Crystal  Symmetry  System  Theory  Result  experiment
tetragonal perovskite PbTiO3  -  -  r2SCAN+rVV10  theoretical density 7.96 g/cm^3; energy above the convex hull of competing phases -40 meV per atom; cohesive energy Ec 5.91 eV/atom  density 7.9 g/cm³ (single crystal)
Ni3CuN  Pm-3m  -  DFT-r2SCAN  net magnetization 0.20 μB per atom  -
orthorhombic NaBi(CO3)2  #26  -  DFT-HSE06  theoretical energy gap 5.53 eV  -
orthorhombic TiGeO4  #47  -  DFT-r2SCAN  V/N 9.9 Å³ per atom  -
triclinic Rb2InAlF6  #2  -  r2SCAN+rVV10  E_form -3.17 eV/atom  -
tetragonal Pt3Be  #123  -  DFT-r2SCAN  resistivity ρ at 300 K 9.0 μΩ cm  -
LiCu3Be2  P4/mmm  -  isotropic Eliashberg theory in PBEsol  isotropic Eliashberg Tc 0.0 K  -
orthorhombic KAuS  #51  -  DFT-HSE06  theoretical Eg^dir 2.06 eV  -
tetragonal BaNbN2  #129  -  r2SCAN+rVV10  theoretical density 6.33 g/cm^3; energy above the convex hull of competing phases 122 meV per atom; cohesive energy Ec 5.86 eV/atom; N(EF) 0.62 per eV per atom  -
rhombohedral La8Pt7  #148  NSP calculation  DFT-r2SCAN  theoretical density 9.97 g/cm^3; cohesive energy Ec 5.90 eV/atom; N(EF) 0.653 per eV per atom  -
trigonal CuI  #164  -  optB86b-vdW  E_form -0.12 eV/atom  CuI (marshite, F-43m): formation enthalpy -67.8 kJ/mol, or -0.351 eV/atom (298 K)
monoclinic Zr2HS3Br3  #8  -  DFT-r2SCAN  high-frequency dielectric constant ε∞ (r2SCAN) 5.00  -
orthorhombic Y8B9F8  #38  -  r2SCAN+rVV10  V/N 13.3 Å³ per atom  -
CsYTe2  P63/mmc  -  r2SCAN+rVV10  hole density-of-states effective mass 2.47 m₀; vertical energy spacing from the valence band edge to the next band below 0.00 eV; minimum VB1–VB2 splitting over states near the VBM 0.00 eV  -
triclinic Tc4O11F6  #2  -  an independent-particle absorption spectrum (r2SCAN+rVV10, shifted to HSE06's gap)  birefringence at 589 nm 0.294; n(589 nm) 2.28; theoretical blueshift of the optical absorption onset from the electronic band gap 0.38 eV  -
O3-NaScO2  R-3m  -  DFT-HSE06  E_form -2.97 eV/atom  -
Ba2GeSe4  P21/m  -  DFT-HSE06  theoretical Eg^dir 2.35 eV  -
TaAs  P-6m2  -  phonons alone in r2SCAN, at 300 K  electron MFP at 300 K from r²SCAN 28.1 nm  -
LiLuCo2B8  Amm2  -  DFT-r2SCAN  energy above the convex hull of competing phases 57 meV per atom; N(EF) 0.16 per eV per atom  -
orthorhombic MgGeO3  #33  -  DFT-r2SCAN  theoretical density 5.24 g/cm^3; energy above the convex hull of competing phases 100 meV per atom; cohesive energy Ec 5.07 eV/atom  MgGeO3 (ilmenite, R-3): density 4.97 g/cm³
tetragonal Sc4Pt3  #123  wavelength: 633, thickness: 10  DFT-PBEsol  CIELAB chroma C*ab 31; flat-surface solar absorptance 40 %; light transmittance τv of a layer of thickness 10 nm under daylight illumination 50 %; photon-energy span of the hyperbolic band 0.00 eV; 633 nm reflectivity contrast between light polarizations 8 points  -
cubic Sc3MgO  #221  -  DFT-r2SCAN  net magnetization 0.00 μB per atom  -
RbZr3C2O2  R-3m  -  phonons alone in r2SCAN, at 300 K  electron MFP at 300 K from r²SCAN 13.4 nm  -
tetragonal Y2CuO2  #139  -  DFT-r2SCAN  net magnetization 0.00 μB per atom  -
rhombohedral Pb3V2O8  #166  -  r2SCAN+rVV10  average electron effective mass 5.04 m₀  -
tetragonal KAg2SbS4  #121  -  r2SCAN+rVV10  average electron effective mass 0.28 m₀  -
tetragonal Y2O2Te  #139  -  DFT-r2SCAN  V/N 19.2 Å³ per atom  -
MgZn5O6  Cm  temperature: 300, bands: hse06, carriers: electrons, doping: 19  strained cells' stresses (r2SCAN)  P-wave modulus M as provided to AMSET 202 GPa  -
rhombohedral NaSnS2  #166  -  r2SCAN+rVV10  theoretical density 3.95 g/cm^3; energy above the convex hull of competing phases 88 meV per atom; cohesive energy Ec 3.52 eV/atom; N(EF) 0.55 per eV per atom  -
tetragonal BaPt3Se4  #83  -  DFT-r2SCAN  theoretical density 9.29 g/cm^3; energy above the convex hull of competing phases 20 meV per atom; cohesive energy Ec 4.53 eV/atom  -
Cu2CdO2  C222  -  r2SCAN, averaged at 300 K  avg. mh* 0.587 m₀  -
cubic MoO3  #197  -  DFT-HSE06  theoretical Eg^dir 2.88 eV  MoO3 (orthorhombic alpha-MoO3, Pnma): smallest direct gap 3.2 eV (nanostructure, diffuse reflectance spectroscopy)